HSEsol run on Ag₄Cu₄Al₈Te₁₅S (P1, triclinic) finished: calculated energy gap = 2.1 eV
DFT-r2SCAN run on Hf4Zn2O (C2/m) finished: calculated energy gap = 0.0 eV
r²SCAN+rVV10 run on intermetallic LaNi (Cmcm, orthorhombic) finished: calculated energy gap = 0.0 eV [observed: band gap 0 eV (a metal, no gap)]
GW (G0W0 from r²SCAN) run on ordered Mg₀.₅Zn₀.₅O (P3m1, trigonal), start: r²SCAN finished: calculated energy gap = 4.3 eV [observed: Mg0.5Zn0.5O (alloy, P63mc): band gap 4.5 eV (film)]
DFT-HSE06 run on SiAsS (P-1, triclinic) finished: calculated energy gap = 1.9 eV
GW (G0W0 from r²SCAN) run on boron subphosphide (R-3m, rhombohedral), start: r²SCAN finished: calculated energy gap = 3.4 eV [observed: band gap 3.4 eV (rhombohedral, 298 K, indirect)]
DFT-HSE06 run on Tl₂Cu₂GeTe₄ (Fmm2, orthorhombic) finished: calculated energy gap = 0.6 eV
DFT-HSE06 run on silver mercury indium selenide Ag₃Hg₂In₃Se₈ (P-4, tetragonal) finished: calculated energy gap = 0.6 eV
DFT-HSE06 run on lanthanum magnesium manganese oxide La₂MgMnO₆ (R-3, rhombohedral) finished: calculated energy gap = 4.1 eV
DFT-HSE06 run on lead hafnium titanium oxide Pb₅HfTi₄O₁₅ (Cm, monoclinic) finished: calculated energy gap = 3.2 eV
DFT-r2SCAN run on vanadium nickel phosphide V₄Ni₂P₃ (Amm2, orthorhombic) finished: calculated energy gap = 0.0 eV
DFT-HSE06 run on ordered Ge₀.₅Si₀.₅O₂ (P3₁21, trigonal) finished: calculated energy gap = 6.5 eV